Lattice thermal conductivity at 300 K: theory against experiment

rock-salt NaCl (Fm-3m). Calculations give 7.28 W/(m K) with PET-OMAD-S+D3(BJ) (machine-learned potential), 6.565 W/(m K) with r2SCAN and 5.311 W/(m K) with PBEsol. Experiment gives 6.3 W/(m K) (thermal conductivity, rock salt, 273 K, sample pressed at 8000 atm), 0.064 W/(cm K), or 6.4 W/(m K) (thermal conductivity, 273 K, lattice part), 6.49 W/(m K) (thermal conductivity, 289 K) and 6.5 W/(m K) (thermal conductivity, halite, 298 K).

Cs2NaInCl6 (Fm-3m). Calculations give 0.568 W/(m K) with r2SCAN. In the lab it is 0.43 W/(m K) (thermal conductivity, single crystal, 295 K, frequency-domain thermoreflectance).

antifluorite Mg2Sn (Fm-3m). Calculations give 8.6 W/(m K) with Boltzmann equation in r²SCAN+rVV10 and 8.1 W/(m K) with r2SCAN. Measurements give 9.2 W/(m K) (thermal conductivity, antifluorite, 300 K), 5.9 W/(m K) (thermal conductivity, 300 K) and 7.1 W/(m K) (thermal conductivity, 300 K).

Cr5B3 (I4/mcm). Calculations give 53 W/(m K) with r2SCAN. Measurements give 15.8 W/(m K) (thermal conductivity, Cr5B3 type).

LiH (Fm-3m). Calculations give 22.6 W/(m K) with Boltzmann equation in r²SCAN, 25.96 W/(m K) with Boltzmann equation in PBEsol and 23 W/(m K) with r2SCAN. In the lab it is 15 W/(m K) (thermal conductivity, 300 K) and 14.3 W/(m K) (thermal conductivity, single crystal, 300 K).

A15 Mo3Si. Calculations give 39 W/(m K) with r2SCAN. Measurements give 39.7 W/(m K) (thermal conductivity, 293 K, 8.6% bound Si).

orthorhombic Cu2GeSe3 (Imm2). Calculations give 6.518 W/(m K) with PBEsol, 5.547 W/(m K) with r2SCAN and 5.076 W/(m K) with PET-MAD-S 1.6 (machine-learned potential). In the lab it is 2.4 W/(m K) (thermal conductivity, polycrystal, 298 K) and 1.9 W/(m K) (thermal conductivity, polycrystal, 295 K, PPMS thermal transport).

YAlO3 (Pnma). Calculations give 9.64 W/(m K) with Boltzmann equation in PET-MAD, on a structure that the potential relaxed and DFT didn't, by the Boltzmann equation in a learned potential. Measurements give 11 W/(m K) (thermal conductivity, orthorhombic).

chrysoberyl (BeAl2O4). Calculations give 28.4 W/(m K) with Boltzmann equation in r²SCAN and 28 W/(m K) with r2SCAN. Experiment gives 23 W/(m K) (thermal conductivity, single crystal, undoped).

thortveitite-type Sc2Si2O7. Calculations give 8.15 W/(m K) with Boltzmann equation in PET-OMat, on a structure that the potential relaxed and DFT didn't, by the Boltzmann equation in a learned potential, 10.28 W/(m K) with r2SCAN and 8.68 W/(m K) with PBEsol. Experiment gives 9.3 W/(m K) (thermal conductivity, polycrystal, 295 K, steady-state thermoreflectance).

spinel MgGa2O4 (Fd-3m). Calculations give 22 W/(m K) with r2SCAN, 21.23 W/(m K) with PBEsol and 22.27 W/(m K) with Boltzmann equation in the hybrid HSE06, by the Boltzmann equation in HSE06. In the lab it is 16.26 W/(m K) (thermal conductivity, spinel, single crystal, 298 K).

CuInTe2 (I-42d). Calculations give 8.56 W/(m K) with Boltzmann equation in PET-MAD, on a structure that the potential relaxed and DFT didn't, by the Boltzmann equation in a learned potential. Experiment gives 4.9 W/(m K) (thermal conductivity, chalcopyrite, 300 K).